| Compound | Space group | Case | Method | Remark | Mean atomic volume [A^3/atom] | measured |
|---|---|---|---|---|---|---|
| BaZnSe2 | P3m1 | - | PET-MAD-S 1.6 (machine-learned potential) | - | 33.8 | - |
| orthorhombic lead chloride | - | (010) plane strained biaxially by +3.6% | PBEsol | - | 26.6 | unstrained PbCl2 (Pnma): volume = 25.91 Å³/atom (diffraction) |
| beta-gallium nitride | - | - | PBEsol | - | 11.4 | GaN (P63mc): volume = 11.52 Å³/atom (diffraction) |
| ordered Zr₀.₅Ti₀.₅N | P4/mmm | - | PBE | - | 11.0 | - |
| tetragonal perovskite barium titanate | - | (110) plane strained biaxially by +2.4% | rigid-ion Morse (force field) | doubtful | 13.3 | unstrained BaTiO3 (P4mm): volume = 12.86 Å³/atom (diffraction) |
| Ag₈S | F-43m | - | LDA | - | 18.7 | - |
| In5GaP2Sb4 | Cm | -1% biaxial strain in the (001) plane | PBE | - | 31.5 | - |
| rock-salt NaCl | Fm-3m | - | CHGNet 0.3.0 (machine-learned potential) | - | 23.1 | volume = 22.43 Å³/atom (diffraction) |
| FeMnP | P4/nmm | - | PET-OMat-S (machine-learned potential) | - | 11.5 | - |
| BaCuO₅RuY | P4mm | (001) plane strained biaxially by -0.8% | PET-OMat-S (machine-learned potential) | - | 13.2 | - |
| AlAsGaN | P3m1 | - | PET-MAD-S 1.6 (machine-learned potential) | - | 16.5 | - |
| Pb2OFCl | Cmme | - | SevenNet-l3i5 (machine-learned potential) | - | 22.1 | volume = 20.55 Å³/atom (diffraction) |